r2SCAN meta-GGA gives the (112) face of perovskite holmium scandium oxide a surface energy of 1.4 J/m2.
r²SCAN with independent particles and r²SCAN's gap gives Ba2Zn2As2O [P-4m2] an electronic permittivity by independent particles of 9.53 and a spread of the onset of absorption between polarisations of 0.94 eV.
r²SCAN, averaged at 300 K gives LuYB2O6 [R-3] a mean hole mass of 1.80 mₑ.
Boltzmann equation in PET-MAD, on a structure that the potential relaxed and DFT didn't predicts that TlLaSe2 [P63/mmc] (temperature: 300) has a share of the lattice thermal conductivity that is tunnelling between modes at 300 K by the Boltzmann equation in a learned potential of 7 %, a share of the heat-carrying phonons' scattering that is by four-phonon collisions at 300 K by the Boltzmann equation in a learned potential of 20 % and a free path beyond which half of the heat is carried at 300 K by the Boltzmann equation in a learned potential of 5.1 nm.
r2SCAN meta-GGA predicts that NaLiZn2Sb2 (sodium lithium zinc antimonide) [I-42d] has a volume of 22 Å³/atom.
r2SCAN meta-GGA predicts that LiAlWO5 (lithium aluminum tungsten oxide) [Cc] has a theoretical band gap of 3.8 eV.
HSE06 hybrid DFT gives hexagonal molybdenum(IV) telluride a theoretical band gap of 1.1 eV. Measurements on it find a band gap of 1.0 eV (2H).
PBEsol, fully quasi-harmonic predicts that LiSi2P3 [Imm2] has a mean linear thermal expansion at 300 K in the full quasi-harmonic approximation by PBEsol of 4.5 10⁻⁶/K.
G0W0 with spin-orbit coupling predicts that Li4CdP2 [Pmm2] has a theoretical band gap of 2.2 eV.
DFT (PBEsol) gives intermetallic Sc2OsAg2 [I4/mmm] a phonon-limited resistivity at 300 K of 15 μΩ cm.
linear response in PBEsol predicts that CuAlSi [F-43m] has an electron-phonon coupling λ of 0.28.
HSE06 hybrid DFT predicts that Ba2MoO5 (barium molybdenum oxide) [Pna21] has a theoretical band gap of 4.2 eV.
r2SCAN meta-GGA gives intermetallic SrPd2Ga [R-3m] a volume of 22 Å³/atom.
HSE06 hybrid DFT gives 4H-plumbous iodide [P63mc] a theoretical least direct gap of 2.94 eV. As measured, PbI2 (P63mc) has a band gap of 2.44 eV (nanostructure, 27 nm, band-edge photoluminescence peak wavelength).
r2SCAN meta-GGA predicts that BaSbO3 [Pm-3m] has a net moment of 0.0 μB/atom.
r²SCAN+D4 predicts that HgCuSBr [Pmn21] has an energy of formation of -0.3 eV/atom.